DFT results

HSE06 hybrid DFT run on Zr2CrMnCo2 (Cmcm), -3% biaxial strain in the (100) plane (remark: doubtful: it relaxed to a cell whose proportions differ from the given one's by over 8%) finished: calculated band gap Eg = 0.00 eV
WC run on Ge7Si2C (No. 160) finished: calculated band gap Eg = 0.00 eV
HSE06 hybrid DFT run on Hg2Cd3Se4Te (Imm2) finished: calculated band gap Eg = 0.57 eV
HSE06 hybrid DFT run on CaSnO2 (No. 59) finished: calculated band gap Eg = 1.15 eV
HSE06 hybrid DFT run on IrNi6Au (No. 123), on the lattice of IrNi6Cu finished: calculated band gap Eg = 0.00 eV
DFT-LDA run on C28H14Cl2N4 (No. 2) (remark: doubtful: the gap is so narrow that the bands may be crossed or inverted) finished: calculated band gap Eg = 0.14 eV
WC run on Ti2Fe3Al (No. 123), on the lattice of V2Fe3Al finished: calculated band gap Eg = 0.00 eV
DFT-LDA run on Ni2In-type BaF2 finished: calculated band gap Eg = 5.73 eV; vs expt.: BaF2 (Fm-3m): band gap = 10.6 eV (probably a direct gap, at 298 K, by two-photon absorption)